Calculated properties

When ordered In0.5Ga0.5Te (space group R3m, #160) is calculated with r²SCAN+D3(BJ) (remark: without LO-TO splitting), the highest zone-center phonon is 279 cm-1. When HP1-SiS2 (space group P21/c, #14) (at p = 2 GPa) is calculated with rVV10 (remark: without LO-TO splitting), the highest zone-center phonon is 575 cm-1. As measured, SiS2 (bulk chain structure of edge-sharing tetrahedra, Ibam) at ambient pressure has a highest zone-centre phonon of 630 cm⁻¹ (Raman). We ran SCAN on CoCuAl2 intermetallic (space group P4/mmm, #123) and found that its density of states within about 0.2 eV of the Fermi level is 0.495 states/eV per atom and its mean Fermi velocity is 4.874 10⁵ m/s. We ran MVS on gupeiite (Fe3Si) (-2.4% [001] uniaxial strain, lateral dimensions fixed) and found that its calculated band gap is 0.00 eV. Experiment gives unstrained Fe3Si (Fm-3m) a band gap of 0 eV (metallic, no gap). When Hg3SeTe2 (space group I-4m2, #119) (-2.25% [100] uniaxial strain, lateral dimensions fixed) is calculated with Stillinger-Weber (force field), the energy relative to the unstrained cell is 3.438 meV/atom and the uniaxial stress, positive in tension is -1.537 GPa. We ran HSE06+BSE on Ca2Hf3O8 (calcium hafnium oxide) (space group C2/m, #12) (applied [100]–[010] shear of +0.75%) and found that its binding energy of the lowest direct exciton is 0.801 eV, its energy of the lowest bright exciton is 5.236 eV and its refractive index at 589 nm with excitons is 2.011. We ran MS-PBEl on Ba2ZrSnO6 (barium zirconium tin oxide) (space group R-3, #148) and found that its volume is 14.7 Å³/atom. We ran PET-OMat-S (machine-learned potential) on YNiSb (yttrium nickel antimonide) (space group P63/mmc, #194) and found that its bulk modulus is 88 GPa. When Ca2Ga2In intermetallic (space group Immm, #71) is calculated with r2SCAN meta-GGA, the formation energy is -0.50 eV/atom. We ran HSE06 hybrid DFT on SnPtO4 (space group P2/m) and found that its calculated smallest direct gap is 1.534 eV. When LuGeS (space group P4/nmm, #129) is calculated with DFT (PBEsol), the resistivity at 300 K is 18.8 μΩ cm. We ran PET-OMat-S (machine-learned potential) on SrSbBiO6 (space group P312, #149) (-1.5% uniaxial strain parallel to [11-20]) and found that its energy relative to the unstrained cell is 1.402 meV/atom and its uniaxial stress, positive in tension is -1.840 GPa.